DFT results

compound & symmetry & system & theory & remark & result & expt. \\
\hline
PbFCl & F-43m & - & LDA & without LO-TO splitting & maximum zone-center phonon frequency (no LO-TO splitting) 210 cm^-1 & - \\
β-MgPd3 & - & - & PBEsol & - & density of states within about 0.2 eV of the Fermi energy 0.994 states/eV per atom; Fermi-surface average of v_F 3.575 10⁵ m/s; shear modulus (VRH average) 48.06 GPa; Hill Young's modulus E_H 130.4 GPa; C11 184.4 GPa; C12 135.7 GPa & - \\
barium aluminum zirconium oxide BaAl2ZrO6 & P4/mmm & - & PBE & doubtful: it includes the strain energy of another functional's geometry & E_f -2.87 eV atom⁻¹ & - \\
cobalt silver aluminum arsenide CoAgAlAs & Pm & -2.25% biaxial strain parallel to (001) & PBE & - & atomic volume 15.3 A^3/atom & - \\
AgAl intermetallic & Cmmm & external pressure of 2.5 GPa & PBE & - & density of states within about 0.2 eV of the Fermi energy 0.274 states/eV per atom; Fermi-surface average of v_F 10.64 10⁵ m/s & - \\
gallium aluminum oxide GaAlO3 & R32 & - & r²SCAN & - & atomic volume 9.1 A^3/atom & - \\
TiNiAl intermetallic & Amm2 & - & LDA & - & E_f -0.51 eV atom⁻¹ & - \\
cadmium iodide CdI2 & - & freestanding sheet & r²SCAN & - & lowest zone-center optical phonon frequency (negative if imaginary) 50.12 cm^-1 & - \\
indium gallium antimonide InGa4Sb5 & R3m & +1% biaxial strain parallel to (0001) & PET-OMat-S (machine-learned potential) & - & E(ε) − E(0) 1.711 meV atom⁻¹; mean in-plane normal stress in the tension-positive convention 0.856 GPa & - \\
zinc sulfide ZnS & P3m1 & - & PBE & - & theoretical E_gap 2.26 eV & ZnS (β, F-43m): band gap 3.54 eV (300 K) \\
rocksalt AgBr & - & -1% biaxial strain parallel to (111) & GFN1-xTB (tight binding) & without LO-TO splitting & maximum zone-center phonon frequency (no LO-TO splitting) 70 cm^-1 & unstrained AgBr (Fm-3m): highest zone-centre phonon 79 cm⁻¹ (290 K, far-infrared reflection) \\
tungsten molybdenum oxide WMoO6 & Pmm2 & -3% biaxial strain parallel to (001) & PBEsol & - & longest W bond length in the first coordination shell 1.868 Å; lattice strain perpendicular to the (001) planes 3.821 % & - \\
tetragonal InTe & - & uniaxially strained by -2.25% along [110], zero transverse strain & PET-OMAD-S (machine-learned potential) & without LO-TO splitting & maximum zone-center phonon frequency (no LO-TO splitting) 184 cm^-1 & - \\
clinopyroxene MgGeO3 & C2/c & - & HSE06@PBE & - & theoretical direct band gap 4.662 eV & MgGeO3 (Pbca): optical gap 5.68 eV (polycrystal, 295 K, diffuse reflectance) \\
TiTaCo6 & P4/mmm & +3% biaxial strain in the (100) plane & WC & - & density of states within about 0.2 eV of the Fermi energy 1.135 states/eV per atom; spin polarization near the Fermi level -64.84 %; maximum local spin moment 1.085 Bohr magnetons & - \\
Ir5Ni3Ge4 & Pmm2 & - & r²SCAN & - & atomic volume 13.6 A^3/atom & - \\
InGa4P4Sb & R3m & +0.5% uniaxial strain along [0001] & PET-OMAD-S (machine-learned potential) & - & atomic volume 22.8 A^3/atom & - \\
cobalt nickel silicide Co3NiSi8 & Pmmm & +2% biaxial strain parallel to (001) & PBEsol & doubtful: the average over energy may be far from the value at the Fermi level itself, and can even change the other way & density of states within about 0.4 eV of the Fermi energy 0.276 states/eV per atom & - \\
ZrSSe & - & freestanding sheet, using the PtSSe cell parameters & HSEsol & doubtful & E_vac − E_CBM 5.10 eV & - \\
half-Heusler ErNiSb & F-43m & -2.25% biaxial strain parallel to (001) & RPBE & - & Fermi-surface average of v_F 0.516 10⁵ m/s; maximum local spin moment 2.849 Bohr magnetons & - \\
AlB7N8 & Pmm2 & external pressure of 3 GPa & PBE+D3(BJ) & - & theoretical E_gap 1.63 eV & - \\
Hf3TeSSe4 & Cm & - & HSE06 & - & theoretical E_gap 0.77 eV & - \\
ScGe2SbTe5 & P3m1 & +3% biaxial strain parallel to (0001) & LDA & - & theoretical E_gap 0.32 eV & - \\
iron nickel oxide FeNiO2 & C2/m & -1% biaxial strain parallel to (100) & MACE-MPA-0 (machine-learned potential) & - & atomic volume 10.1 A^3/atom & - \\